First-principles data

| crystal | symmetry | case | measured | method | remark | result |
|---|---|---|---|---|---|---|
| gadolinium- and fluorine-doped TiO₂ anatase (1 Gd in place of titanium and 1 F in place of oxygen in 8 formula units) | - | lowest arrangement found, stress-free, space group Cm, the ideal anatase cell's axes a ≤ b | - | LDA | not checked against measurements; the cell is polar, so this may be a frozen ferroelectric's response; includes local shifts around the defects | ionic polarization from formal charges 6.2 μC/cm² |
| amorphous indium gallium zinc oxide with an atomic ratio of In:Ga:Zn = 4:1:1 | - | In atom (neighbours O at 2.05, 2.09, 2.19, 2.19, 2.20 and 2.26 Å; nearest metal Zn at 3.03 Å), defect-free, quenched sample 3 | - | LAK ΔSCF on r²SCAN geometries | not checked against measurements; a learned potential made the glass | core-level In 3d binding-energy shift (relative to its element's mean in the defect-free film) -0.49 eV |
| ordered PbZr₀.₅Ti₀.₅O₃ | R3m | chromium-for-zirconium substitution (CrZr) | - | r²SCAN with HSE06 band edges | a charge may not be stable; such peaks were too low in GaN; this method missed its lab check on levels | emission peak if radiative (electron capture at charge 0) 1.43 eV |
| Si | Fd-3m | recoiling Si atom, bonded to 4 Si, 144-atom cell at 0 K, kicked along [0.03 -1 0.37], 43° from pointing at a bonded neighbour, on a line that passes 1.2 Å from the Si atom 4.3 Å ahead, one trajectory after a recoil of 15.7 eV | - | r²SCAN molecular dynamics | - | time of the highest potential energy 93.6 fs; distance of the struck atom from its site (at the highest potential energy) 2.72 Å; closest Si-Si approach in the cell 1.83 Å |
| amorphous oxide of In and Zn in the atomic ratio 1:1 | - | O atom (bonded to 4 Zn at 1.88 to 1.99 Å), defect-free, quenched sample 3 | - | LAK on r²SCAN geometries | such values missed their lab check; a learned potential made the glass | quadrupole coupling C_Q of ¹⁷O 1.60 MHz |
| IGZO | P2/m | interstitial oxygen complexed with an aluminum-for-gallium substitution (Oᵢ–Al(Ga)), Ga and Zn ordered in rows, charge +2, C1 symmetry, local vibrational mode: the highest of 5 | - | PBEsol at r²SCAN's lattice | its lab check passed, but had no case like this | harmonic wavenumber 869 cm-1 |
| H-doped Σ5 (310)[001] symmetric tilt grain boundary in fcc Rh | - | 1.09 solute atoms per nm² | - | PBEsol | the same calculation in r2SCAN missed its lab check | segregation energy from its most stable site in bulk Rh (negative if bound) (most stable site) -0.34 eV |
| a-SiO₂ slab with 4.1 surface OH per nm² | - | methanesulfonic acid adsorbed, 1.45 nm² cell, gas at 10 Pa | - | transition-state theory on rev-vdW-DF2//r²SCAN+rVV10 | not checked against measurements; one patch of a glass that a learned potential made; the slab has a lower form | log10 of the equilibrium fractional coverage by the intact molecule, ignoring reactions (250 °C) -3.5 |
| Mg substituting for one Si atom at a depth of 4.5 Å in Si-terminated CoSi₂(111) | - | - | - | rev-vdW-DF2 | - | height of Mg above the clean surface's top atoms -4.48 Å; displacement of Mg from the lattice site 0.05 Å; distance from Mg to the nearest Co 2.42 Å; distance from Mg to the nearest Si 2.70 Å; Bader charge of Mg 1.48 e; largest displacement of a host atom 0.15 Å |
| W(110) with 8.0 O/nm² on the terrace | - | etch step *WO2 + *O → WO3(g) (the W is an adatom, and takes O from the terrace), 1.13 nm² cell | - | RPBE//r²SCAN+rVV10 | not checked against measurements; a higher saddle may lie on the way | activation barrier 0.78 eV; reverse barrier (from the adsorbed products) 0.70 eV; overall barrier (largest rise from any state to a later one, desorption included) 3.76 eV |
| non-polar orthorhombic (Pbcn) HfO2 with B on 12.5% of the cation sites and compensating vacancies on 3.12% of the O sites | - | stress-free, one quasi-random Hf28B4O62 cell | - | PBEsol | not checked against measurements | shortest edge of the pseudocubic cell 4.859 Å; middle edge of the pseudocubic cell 5.148 Å; longest edge of the pseudocubic cell 5.722 Å |
| reaction Ir(MeCp)(chd)* → Ir(chd)* + (MeCp)* on Ir(111) precovered with 5.0 O per nm² | - | 1.61 nm² cell, chd: 1,3-cyclohexadiene | - | RPBE//rev-vdW-DF2 | the barrier may be too high, as the path starts above the reactants' lowest state; any barrier to entering the layer is left out; DFT didn't follow the whole path | energy of the transition state relative to the gas-phase reactant 1.40 eV |
| Ru (0001), bare | - | reaction Ru(tmm)(CO)3 → C7H5O3Ru* + H* (by C-H scission; Ru(tmm)(CO)3 = tricarbonyl(trimethylenemethane)ruthenium) at a full inhibitor layer of iodoethane (bound by EtI → C2H4* + I* + ½ H2; 2.5 per nm²), 1.57 nm² cell | - | r²SCAN+rVV10 | not checked against measurements | reaction energy (from the separated reactants to the adsorbed products) 0.01 eV |
| gaseous RhCl(CO)2 | - | name: dicarbonylchlororhodium | - | binary-encounter-Bethe (BEB) theory on Hartree-Fock orbitals with an ωB97M-V threshold | not checked against measurements; Hartree-Fock's electronic state may differ from DFT's | total electron-impact ionization cross section at 70 eV 12.7 Å²; total electron-impact ionization cross section at 100 eV 12.8 Å²; total electron-impact ionization cross section at 200 eV 10.7 Å²; total electron-impact ionization cross section at 500 eV 6.61 Å²; total electron-impact ionization cross section at 1000 eV 4.09 Å² |
| cubic boron arsenide | - | aluminum-for-boron substitution (AlB), neutral, 1e20 defects/cm³ | - | PBEsol (partly with r²SCAN force constants) + T-matrix and Boltzmann transport | the same calculation in r2SCAN missed its lab check | reduction of the lattice thermal conductivity at 300 K 85 %; added thermal resistivity at 300 K 4.6 m K/kW |
| the gas-phase dissociative ionization e⁻ + MoH → Mo⁺ + H + 2 e⁻ | - | - | - | ωB97M-V//ωB97X-D3(BJ) | not checked against measurements | thermochemical threshold energy at 0 K 9.28 eV |
| GaMe3 adsorbed on hydroxylated bixbyite In2O3(111), with 3.4 bridging OH per nm² | - | coverage 0.56 per nm², intact | - | r²SCAN+rVV10 | at best metastable, as a reacted form is lower in r2SCAN+rVV10 | shortest bond from adsorbate Ga to surface O 2.04 Å; largest change in Ga-C bond length on adsorption 0.059 Å |
| monoclinic hafnium oxide | P2₁/c | boron-for-hafnium substitution (BHf), charge 0, spin 1/2, about C1 symmetry, nucleus: Hf with 7 O at 2.02 to 2.35 Å, 2.11 Å from the atom with the most spin | - | HSE06 | - | net spin on the atom (in its Voronoi cell) -0.015 electrons; net s spin on the atom (in its PAW sphere) -0.001 electrons; net d spin on the atom (in its PAW sphere) -0.014 electrons |
| gaseous [V(OMe)4]2 | - | - | - | PBE0-D3(BJ) | a ground state's spin is unsure | energy of the broken-symmetry singlet relative to the triplet 0.4 kJ/mol |
| ruthenium interstitial in amorphous Hf₂Si₂O₅N₂ | - | charge +1, mean over cells | - | HSE06 on r²SCAN geometries | not checked against measurements; a learned potential made the glass; an electronic state is unsure; a lower path may be missing | barrier to migrate 10 Å from its lowest site 2.67 eV |
| beta-silicon nitride | P6₃/m | germanium-for-silicon substitution (GeSi), charge -2, Ge relaxed off the site, like an interstitial beside a vacancy, no free-carrier scattering, 1e20 defects/cm³, averaged over directions | - | PBEsol (partly with r²SCAN force constants) + T-matrix and Boltzmann transport | the same calculation in r2SCAN missed its lab check on dopants that give free carriers; the defect's scattering is probably a little low; may not be converged in the phonon mesh; this method makes the pure crystal's conductivity far too high; a defect's relative effect may be much too large | reduction of the lattice thermal conductivity at 300 K 60 % |
| diniobium nitride | P3̄1m | - | a = 5.267, c = 4.987 Å | r2SCAN | - | lattice constant a 5.304 Å; lattice constant c 4.977 Å |
| RhAl | Pm-3m | N trapped at a vacancy of Al | - | PBEsol on rescaled r²SCAN geometries | not checked against measurements | log10 of the vacancies per host atom needed to trap half of the N (100 °C) -4.8; log10 of the vacancies per host atom needed to trap half of the N (400 °C) -3.1; log10 of the vacancies per host atom needed to trap half of the N (800 °C) -2.2 |
| V_O near the Al₂O₃/Al₀.₂₅Ga₀.₇₅N(0001) interface | - | 1.1 Å into the amorphous Al2O3 from interface 2, the N face, (000-1), of Al0.25Ga0.75N against Al2O3, at a site bonded to 3 Al | - | HSE06 | one site in one model; the defect moves or rebonds away from this site | net spin moment (charge state +1) 1 μB; shortest distance across the vacancy, Al-Al (charge state +1) 2.99 Å; largest Hirshfeld spin of one atom, on Ga (charge state +1) 0.17 μB |